First-principles data

crystal  symmetry  functional  volume [Å³ per atom]  experiment
orthorhombic Ga3RhCa4  No. 25  r²SCAN  25.2  -
orthorhombic Sn5Ag3Ca2  No. 36  r²SCAN  24.6  -
Eu5Cr2O12  C2/m  r²SCAN  13.3  -
Ba5SrIn6  Immm  r²SCAN  38.1  -
monoclinic AmPuAl2O6  No. 8  r²SCAN  10.6  -
monoclinic Sn3Cu2Cl8  No. 12  r2SCAN+rVV10  25.9  -
monoclinic SnU2Cs2Te6  No. 12  r2SCAN+rVV10  42.8  -
rhombohedral Y8Ge3Se3S  No. 166  r2SCAN+rVV10  25.4  -
cubic pyrochlore Nb2Cd2O7  -  r²SCAN  12.7  volume 12.67 Å³/atom (diffraction)
triclinic C12H12Dy2N2O16  No. 2  r2SCAN+rVV10  9.7  volume 10.18 Å³/atom (298 K, diffraction)
monoclinic Ag2VO6P  No. 12  r²SCAN  12.2  volume 12.33 Å³/atom (diffraction)
orthorhombic BiZnBa2As  No. 36  r2SCAN+rVV10  33.9  -
orthorhombic Ni2MgY2  No. 71  r²SCAN  19.9  -
monoclinic La4CSe3  No. 13  r2SCAN+rVV10  26.5  -
monoclinic VZnLa2O6  No. 14  r2SCAN+U  12.2  -
monoclinic Tl2TeI4Cl2  No. 12  r2SCAN+rVV10  35.7  -
MgTi2CoIr2Ga2  P-4m2  r²SCAN  14.3  -
CaInCr2O8  I-4m2  r2SCAN+U  12.9  -
Ca3PdZn3  C2/m  r²SCAN  23.6  -
YCuAg  P21/c  r²SCAN  19.6  -
monoclinic ZrTlF5  No. 14  r²SCAN  15.0  volume 15.10 Å³/atom (diffraction)
orthorhombic Li2SiTe3  No. 36  r2SCAN+rVV10  29.4  -
Sr4YZn5  P4/mmm  r²SCAN  27.7  -
cubic PdNi4Zr  No. 216  r²SCAN  12.7  -
monoclinic AgPd4Sb  No. 12  r²SCAN  16.2  -
tetragonal Ru2Nb2Y  No. 139  r²SCAN  20.0  -
orthorhombic Pd9La2Sb3  No. 63  r²SCAN  19.0  -
monoclinic AlPd8Fe2  No. 12  r²SCAN  14.4  -
tetragonal SnSc5Se4  No. 87  r²SCAN  21.4  -
orthorhombic ordered LaGa0.5Al1.5  No. 69  r²SCAN  25.2  -
cubic VTa3Ba4O12  No. 229  r2SCAN+U  13.7  -
hexagonal SnTmLi  No. 186  r²SCAN  22.2  -